Computed values

DFT-r2SCAN predicts that Sc3Au3Sb4 in I-43d, #220 has a mean linear thermal expansion at 300 K in the full quasi-harmonic approximation by r2SCAN of 16.5 10⁻⁶/K and a share of the positive part of the expansion at 300 K that modes with a negative Grüneisen parameter cancel, by r2SCAN of 0.00 %.

DFT-r2SCAN gives B3O3N in R32, #155 a mean linear thermal expansion at 300 K in the full quasi-harmonic approximation by r2SCAN of 9.8 10⁻⁶/K and a share of the positive part of the expansion at 300 K that modes with a negative Grüneisen parameter cancel, by r2SCAN of 8 %.

DFT-r2SCAN gives ZrSn3O8 in Immm, #71 a mean linear thermal expansion at 300 K in the full quasi-harmonic approximation by r2SCAN of 3.2 10⁻⁶/K, a share of the positive part of the expansion at 300 K that modes with a negative Grüneisen parameter cancel, by r2SCAN of 18 % and a ratio of the lattice thermal conductivity to the linear expansion at 300 K in r2SCAN of 8.88 MW/m.

DFT-r2SCAN predicts that Zn4Be3Si3O13 in P-43n, #218 has a mean linear thermal expansion at 300 K in the full quasi-harmonic approximation by r2SCAN of 3.9 10⁻⁶/K and a share of the positive part of the expansion at 300 K that modes with a negative Grüneisen parameter cancel, by r2SCAN of 8 %.

DFT-r2SCAN gives PaMnC2 in P4/nmm a mean linear thermal expansion at 300 K in the full quasi-harmonic approximation by r2SCAN of 7.5 10⁻⁶/K and a share of the positive part of the expansion at 300 K that modes with a negative Grüneisen parameter cancel, by r2SCAN of 0.00 %.

DFT-r2SCAN gives Ca3(BO3)2 in R-3c a mean linear thermal expansion at 300 K in the full quasi-harmonic approximation by r2SCAN of 17.8 10⁻⁶/K, a share of the positive part of the expansion at 300 K that modes with a negative Grüneisen parameter cancel, by r2SCAN of 0.00 % and a mismatch between 17 × 10⁻⁶/K and the mean linear thermal expansion at 300 K by r2SCAN of 1.0 10⁻⁶/K.

DFT-r2SCAN gives Ni2B in I4/mcm a mean linear thermal expansion at 300 K in the full quasi-harmonic approximation by r2SCAN of 10.9 10⁻⁶/K and a share of the positive part of the expansion at 300 K that modes with a negative Grüneisen parameter cancel, by r2SCAN of 0.00 %.

DFT-r2SCAN gives Eu2Cu3Ag6In8 in R-3m a mean linear thermal expansion at 300 K in the full quasi-harmonic approximation by r2SCAN of 25.4 10⁻⁶/K, a share of the positive part of the expansion at 300 K that modes with a negative Grüneisen parameter cancel, by r2SCAN of 0.00 % and a product of Young's modulus and the square of r2SCAN's mean linear expansion at 300 K of 39.3 J/(m³ K²).

DFT-r2SCAN gives CuBe3AlO5 in R3m, #160 a mean linear thermal expansion at 300 K in the full quasi-harmonic approximation by r2SCAN of 5.3 10⁻⁶/K, a share of the positive part of the expansion at 300 K that modes with a negative Grüneisen parameter cancel, by r2SCAN of 1 % and a ratio of the lattice thermal conductivity to the linear expansion at 300 K in r2SCAN of 17.12 MW/m.

DFT-r2SCAN gives beta-Sr2SiO4 in P21/c a mean linear thermal expansion at 300 K in the full quasi-harmonic approximation by r2SCAN of 11.9 10⁻⁶/K, a share of the positive part of the expansion at 300 K that modes with a negative Grüneisen parameter cancel, by r2SCAN of 0.00 %, a lowest thermal expansion in any direction at 300 K by r2SCAN of -4.4 10⁻⁶/K, a highest thermal expansion in any direction at 300 K by r2SCAN of 27.0 10⁻⁶/K, a spread of the thermal expansion among the three axes at 300 K by r2SCAN of 31.4 10⁻⁶/K and a thermal expansion along the least expanding axis at 300 K by r2SCAN of -4.4 10⁻⁶/K.

DFT-r2SCAN predicts that AlB2-type yttrium diboride has a mean linear thermal expansion at 300 K in the full quasi-harmonic approximation by r2SCAN of 6.8 10⁻⁶/K, a share of the positive part of the expansion at 300 K that modes with a negative Grüneisen parameter cancel, by r2SCAN of 0.00 % and a thermal pressure coefficient from 300 to 1000 K by r2SCAN of 4.11 MPa/K. Experimentally, YB2 (P6/mmm) has a linear thermal expansion coefficient of 9.4 10⁻⁶/K (in the basal plane, 300 to 900 K).

DFT-r2SCAN predicts that Mg4B6O13 in I-43m, #217 has a mean linear thermal expansion at 300 K in the full quasi-harmonic approximation by r2SCAN of 3.1 10⁻⁶/K and a share of the positive part of the expansion at 300 K that modes with a negative Grüneisen parameter cancel, by r2SCAN of 12 %.